First-principles data

Task: estimate the PET-OMat-S (machine-learned potential) result for LaPdGa2Si in Imm2, orthorhombic.
Answer: volume 19.3 Å³/atom

Task: estimate the r²SCAN result for NiGe in P63/mmc, hexagonal.
Answer: volume 13.8 Å³/atom
In experiments on NiGe (Pnma), the volume is 13.40 Å³/atom (diffraction).

Task: estimate the r²SCAN result for B19 MoRh ([010] axis strained uniaxially by +1.2%).
Answer: volume 14.6 Å³/atom

Q: What does PET-MAD-S 1.6+D3(BJ) (machine-learned potential) give for Hg4SSe2Te in I-42m, tetragonal?
A: The volume is 29.6 Å³/atom.

Task: estimate the BEEF-vdW result for HgSb2S4 in C2/m, monoclinic.
Answer: volume 27.3 Å³/atom

Task: estimate the r²SCAN result for ZrTiAg2In2 in P-4m2, tetragonal.
Answer: volume 21.7 Å³/atom

Task: estimate the vdW-DF2 result for Na2MgSiS4 in I-42m, tetragonal.
Answer: volume 21.6 Å³/atom

Q: What does HSE give for Al2InGaN4 in Amm2, orthorhombic?
A: The volume is 11.8 Å³/atom.